DFT results

r2SCAN+rVV10 run on magnesium carbodiimide (R3̄m, #166), uniaxial [0001] strain of -2% finished: volume = 10.6 Å³ per atom
vdW-DF-C09 run on CaLaZn (I4mm, #107), uniaxial [100] strain of +1.6% finished: volume = 28.7 Å³ per atom
DFT (r2SCAN) run on Co₅In₂Ni (R3m, #160), (101̄0) in-plane biaxial strain of -2% finished: volume = 13.7 Å³ per atom
hybrid DFT (HSE06) run on Ru₃Ti₅ (Im3̄m, #229) finished: volume = 14.9 Å³ per atom
DFT-PBEsol run on CuGaTi2Se6 (R3) finished: volume = 20.0 Å³ per atom
MACE-MPA-0 (machine-learned potential) run on MoNb₆Pd (Cmmm, #65), at p = 12 GPa finished: volume = 16.6 Å³ per atom
PET-OMAD-S (machine-learned potential) run on BiC₃N₆Y (Cm, #8) finished: volume = 13.1 Å³ per atom
hybrid DFT (HSE06) run on Rb2MoOCl5 (I4mm) finished: volume = 28.7 Å³ per atom
AM05 run on mercury(II) telluride (P6₃/mmc, #194) (remark: doubtful: it relaxed to a cell whose proportions differ from the given one's by over 8%) finished: volume = 35.5 Å³ per atom [measured: HgTe (F-43m): volume = 33.70 Å³/atom (diffraction)]
DFT (r2SCAN) run on tin(IV) oxide (P6₂22, #180) finished: volume = 22.7 Å³ per atom [measured: SnO2 (P42/mnm): volume = 11.91 Å³/atom (diffraction)]
r2SCAN+D4 run on C11H13ClN2O (P-1) finished: volume = 9.5 Å³ per atom [measured: volume = 9.93 Å³/atom (296 K, diffraction)]
PET-OMat-S (machine-learned potential) run on triclinic CuWO4 (P-1), at 3 GPa finished: volume = 11.4 Å³ per atom [measured: CuWO4 (P-1) at ambient pressure: volume = 11.02 Å³/atom (diffraction)]
MACE-MPA-0 (machine-learned potential) run on D019 WIr3 (P63/mmc), -1.6% biaxial strain in the (11-20) plane finished: volume = 14.4 Å³ per atom [measured: unstrained WIr3 (P63/mmc): volume = 14.35 Å³/atom (diffraction)]
PET-MAD-S 1.6+D3(BJ) (machine-learned potential) run on C₆H₂₂Br₄N₂Sn (P1̄, #2), at p = 2 GPa finished: volume = 10.1 Å³ per atom
DFT (r2SCAN) run on MnPt₆Zn₅ (Immm, #71) (remark: not the ground state) finished: volume = 14.3 Å³ per atom
PET-OMat-S (machine-learned potential) run on Co₃W (Pm3̄n, #223) finished: volume = 12.1 Å³ per atom [measured: Co3W (P63/mmc): volume = 11.69 Å³/atom (diffraction)]